AgAuF6 in Ia-3
functional: r²SCAN+rVV10
density: 6.74 g/cm³
energy above competing phases: -3 meV/atom
cohesive energy: 2.75 eV/atom

Bi2NiZr4 in I4/mcm
functional: PBE
energy of formation: -0.39 eV per atom

Pt3Rb2Te4 in R-3m
functional: r2SCAN
net moment: 0.00 μB per atom

Cs2ZrF6 in Pnnm
functional: r2SCAN
volume: 19.8 Å³ per atom
lab value: Cs2ZrF6 (P-3m1): volume 19.81 Å³/atom (diffraction)

KLiSe in P4/nmm
functional: r2SCAN
energy of formation: -1.41 eV per atom

MgMn5As4 in Ima2
functional: r2SCAN
volume: 21.4 Å³ per atom

KPPbS4 in Pnma
functional: HSE06
calculated band gap: 3.23 eV

Al2H8Mg in P1, spin polarisation off
functional: vdW-DF-cx
volume: 9.9 Å³ per atom

Au3Be4Cu3Ir2 in P4/mmm
functional: r2SCAN
bulk modulus: 172 GPa

KMn3O6 in P21/c
functional: r²SCAN+U
shear modulus: 34.6 GPa
Young's modulus: 87 GPa

CrO4Re in Cmmm
functional: r²SCAN+U
net moment: 0.00 μB per atom

Ir2K4Na2O7 in C2/m
functional: r2SCAN
energy of formation: -1.36 eV per atom

PtY3 in Pnma
functional: r2SCAN
density: 6.84 g/cm³
energy above competing phases: -7 meV/atom
cohesive energy: 5.27 eV/atom
states at Fermi level: 0.97 per eV per atom

Ta3Te in Pm-3n
functional: PBE
density: 14.93 g/cm³
cohesive energy: 6.62 eV/atom
states at Fermi level: 0.57 per eV per atom

NaCl-type BiHo
functional: r²SCAN+rVV10
volume: 30.5 Å³ per atom
lab value: volume 30.20 Å³/atom (diffraction)

InOBr in Pmmn
functional: vdW-DF3-opt2
energy of formation: -1.33 eV per atom